First-principles data

The (001) surface of NaSb [P21/c] (16.4 Å film) was studied in HSE06@PBE, where its calculated bandgap equals 1.20 eV. As measured, bulk NaSb (monoclinic, P21/c) has a band gap of 0.8 eV (approximate).
Within PBEsol, RuPdZnPb [P4mm] is found to have a calculated bandgap of 0.00 eV.
Within PBE+D3(BJ), the (11-20) surface of BiSb [R3m] (8.8 Å film) (remark: doubtful: the gap is so narrow that the bands may be crossed or inverted) is found to have a calculated bandgap of 0.11 eV.
A 2D sheet of orthorhombic GeS (thickness of 2 layers) was studied in HSE06@PBE, where its calculated bandgap equals 1.95 eV. As measured, GeS (Pnma) has a band gap of 1.6 eV (nanostructure, 60 layers, absorption edge).
Zn2CdHg3S3Te3 [Cm] was studied in r²SCANh, where its calculated bandgap equals 0.41 eV.
The (100) surface plane of ordered NiGe0.5Si0.5 [P2_1] (13.7 Å thick layer) was studied in LDA, where its calculated bandgap equals 0.00 eV.
Within PBEsol, the (11-20) surface plane of ordered Sn0.5Ge0.25Si0.25 [R3m] (H-terminated 4.3 Å slab) is found to have a calculated bandgap of 1.74 eV.
A 2D sheet of portlandite CaH2O2 (thickness of 2 layers) was studied in HSE06@PBE, where its calculated bandgap equals 5.35 eV.
The (001) surface plane of cristobalite SiO2 [P4_12_12] (8.9 Å thick layer) was studied in revPBE, where its calculated bandgap equals 3.87 eV. In the lab, bulk SiO2 (hexagonal, P3121) shows a band gap of 8.9 eV (direct).
Within HSE06@PBE, the (100) surface plane of SnCO4 [I-4] (9.7 Å thick layer) is found to have a calculated bandgap of 3.74 eV.
Within HSE06@PBE, alpha-CaF2 is found to have a calculated bandgap of 9.51 eV. Experiment gives it a band gap of 11.92 eV.
Within HSE03, the (11-20) surface plane of C2Si [P3m1] (5.9 Å thick layer) is found to have a calculated bandgap of 0.85 eV.
Within PBEsol, the (100) surface plane of ordered ZnSe0.8Te0.2 [I-4m2] (4.1 Å thick layer) is found to have a calculated bandgap of 2.01 eV.
Within PBE, a film with its surfaces parallel to the (110) planes of CdTe (around 9 angstroms thick, outermost tellurium swapped out for sulfur) is found to have a calculated bandgap of 0.96 eV.
Within non-SCC DFTB+LJ (tight binding), BN [P-6m2] is found to have a calculated bandgap of 3.93 eV. Experimentally, it has an optical gap of 6.04 eV (deep-UV cryogenic micro-photoluminescence of the exciton).
The (010) surface plane of ordered W0.5Mo0.5Si2 [Pmmn] (7.9 Å thick layer) was studied in PBE, where its calculated bandgap equals 0.00 eV.